Computed values

| Formula | Space group | System | experiment | Method | Remark | Result |
|---|---|---|---|---|---|---|
| BN | Fmm2, No. 42 | 2D sheet, 2-layer-thick film | BN (hexagonal, P63/mmc): band gap = 5.9 eV (monolayer, 298 K, approximate value) | rev-vdW-DF2 | - | calculated band gap 4.09 eV |
| ordered CsHgSbSe$_{1.5}$S$_{1.5}$ | Cm, No. 8 | - | - | LDA | - | volume 28.8 Å³ per atom |
| ordered Hf$_{0.5}$Ti$_{0.5}$O$_2$ | I$\bar{4}$m2, No. 119 | - | - | PBE | - | lattice constant a 3.919 Å; lattice constant c 10.16 Å |
| ordered Ge$_{1.5}$Si$_{1.5}$N$_4$ | R3, No. 146 | - | - | MACE-MPA-0+D3(BJ) (machine-learned potential) | - | formation energy -0.64 eV per atom |
| (11$\bar{2}$0)-oriented ordered MgS$_{0.25}$Se$_{0.75}$ surface | R3m, No. 160 | t$_{film}$ = 8.2 Å | - | PET-OMat-S (machine-learned potential) | - | surface energy 0.45 J/m² |
| ordered Ag$_5$PS$_4$I$_{0.5}$Cl$_{1.5}$ | Cm, No. 8 | - | - | r2SCAN | - | formation energy -0.39 eV per atom |
| (110)-oriented ScGa surface | Pm$\bar{3}$m, No. 221 | t$_{film}$ = 14.2 Å | - | LDA | - | work function 4.04 eV |
| (111)-oriented cuprite-type Ag$_2$O surface | - | t$_{film}$ = 10.7 Å | - | r2SCAN | - | ionization energy 5.09 eV |
| LiNbO3-type LiTaO$_3$ | - | neutral O interstitial (O$_\text{i}$), relative to the pure elements, supercell of 40 atoms | - | LDA | doubtful: it includes the strain energy of another functional's geometry | formation energy 0.97 eV |
| marcasite-type RuSb$_2$ | - | neutral antisite Sb on the Ru sublattice (SbRu), biaxially strained by -2.4% in the (001) plane, supercell of 24 atoms, antimony-rich | - | PBE | - | formation energy 2.87 eV |
| TaWC | P3m1 | (11-20) surface, 7.7 Å film | - | PBE | doubtful: it includes the strain energy of another functional's geometry | surface energy 3.63 J/m² |
| ScAl2P3 | P-6m2 | (11-20) surface, 7.2 Å film | - | PBEsol | - | work function 4.85 eV |
| ordered GaAs$_{0.75}$P$_{0.25}$ | P$\bar{4}$3m, No. 215 | - | GaAs0.75P0.25 (alloy, F-43m): band gap = 1.72 eV (film, photoluminescence) | HSE06 | - | calculated band gap 1.69 eV |
| TaTiSi$_2$ | R$\bar{3}$m, No. 166 | neutral vacant Si site (VSi), supercell of 28 atoms | - | PBEsol | - | mean outward shift of the defect site's first shell of neighbours 0.015 Å; largest shift of a host atom 0.044 Å |
| (11$\bar{2}$0)-oriented phase III KNO$_3$ surface | - | t$_{film}$ = 11.0 Å | - | PBE0@PBE | - | calculated band gap 5.99 eV |
| Mg$_4$H$_2$O$_5$ | P$\bar{3}$m1, No. 164 | 2D sheet, 2-layer-thick film | - | PBE+D3(BJ) | - | cleavage energy 0.75 J/m² |
| Ti$_7$NbN$_8$ | C2/m, No. 12 | - | - | PBEsol | - | lattice constant a 19.63 Å; lattice constant b 2.985 Å; lattice constant c 5.179 Å |
| Ba$_2$NaAgCu$_2$O$_4$ | P$\bar{1}$, No. 2 | neutral vacant Ba site (VBa), relative to the pure elements, supercell of 30 atoms | - | PBE | - | formation energy 4.91 eV |
| ThCoPb | P-62m | - | - | r2SCAN | - | density of states within about 0.4 eV of the Fermi level 0.455 states/eV per atom |
| Ti$_5$Si$_3$C | P6$_3$/mcm, No. 193 | - | - | PBEsol | - | lattice constant a 7.407 Å; lattice constant c 5.104 Å |
| (110)-oriented ordered PbS$_{0.4}$Se$_{0.6}$ surface | C2/m, No. 12 | t$_{film}$ = 16.4 Å | - | r²SCAN+rVV10 | doubtful: it includes the strain energy of another functional's geometry | surface energy 0.51 J/m² |
| (11$\bar{2}$0)-oriented ordered InP$_{0.5}$As$_{0.5}$ surface | R3m, No. 160 | t$_{film}$ = 6.3 Å | - | PBEsol | - | ionization energy 5.07 eV |
| (010)-oriented AgCuS surface | Pnma, No. 62 | t$_{film}$ = 7.9 Å | - | PBEsol | - | ionization energy 5.51 eV |
| GdRuPdSi$_2$ | I$\bar{4}$m2, No. 119 | - | - | PBE | - | density of states within about 0.2 eV of the Fermi level 0.499 states/eV per atom; spin polarisation near the Fermi level -4.66 %; shear modulus (Hill average) 83.65 GPa; Young's modulus (Hill average) 209.9 GPa; elastic constant C11 234.0 GPa; elastic constant C12 107.9 GPa |